First-principles data

## trigonal C2Si (P3m1, No. 156)
GFN1-xTB (tight binding) results
lowest optical phonon at the zone centre (negative if imaginary): 215.5 cm⁻¹

## orthorhombic ZnTi3 (Pmm2, No. 25)
WC results
volume: 15.9 Å³/atom

## tetragonal GeZrO3 (I4/m, No. 87), under 1 GPa
rev-vdW-DF2 results
remark: doubtful
hole mass (harmonic mean over directions): 1.787 m_e

## CaPd2P2 (I4/mmm)
PBEsol results
density of states within about 0.2 eV of the Fermi level: 0.361 states/eV per atom

## hexagonal Sn3Ti5 (P63/mcm, No. 193)
PW91 results
density of states within about 0.4 eV of the Fermi level: 0.969 states/eV per atom

## ReO3-type WO3
PBEsol results
volume: 13.8 Å³/atom
expt.: WO3 (P21/c): volume = 13.22 Å³/atom (diffraction)

## orthorhombic ordered Cd0.25Mg0.75S0.5Se0.5 (Cmm2, No. 35), (001) biaxial strain, ε = +1.5%
HSE06@PBE results
computed smallest direct gap: 3.145 eV

## In5Ga3Se6S2 (P3m1)
HSE06@PBE results
computed smallest direct gap: 1.161 eV

## monoclinic SnIn4Ni5 (Cm, No. 8)
PET-OMat-S (machine-learned potential) results
remark: without LO-TO splitting
top optical phonon: 235 cm-1

## monoclinic MnCdS2 (Cm, No. 8)
PET-OMat-S+D3(BJ) (machine-learned potential) results
bulk modulus: 61 GPa

## W2TeMoO12 (Pmmm), at 3 GPa
PBEsol results
computed smallest direct gap: 0.311 eV

## Sr2HfPbO6 (Fm-3m)
r2SCAN results
energy of formation: -2.79 eV/atom

## trigonal ordered CoNiSi0.5Ge0.5 (P3m1, No. 156)
SevenNet-l3i5 (machine-learned potential) results
lowest optical phonon at the zone centre (negative if imaginary): 110.8 cm⁻¹

## rhombohedral Ge5Si9 (R3m, No. 160)
PBE results
lattice constant a: 3.935 Å
lattice constant c: 67.42 Å
density: 3.394 g/cm³
mean distance to the nearest neighbour: 2.391 Å
shortest distance from Si to its first shell of neighbours: 2.358 Å
longest distance from Si to its first shell of neighbours: 2.430 Å

## BaMnPbSb (Imm2)
MACE-MPA-0 (machine-learned potential) results
remark: without LO-TO splitting
top optical phonon: 163 cm-1

## trigonal Ir2CoSi6 (P-3m1, No. 164), uniaxial strain ∥ [1-100]: -1%
optB86b-vdW results
density of states within about 0.2 eV of the Fermi level: 0.325 states/eV per atom
energy relative to the unstrained cell: 0.580 meV/atom
uniaxial stress, positive in tension: -1.199 GPa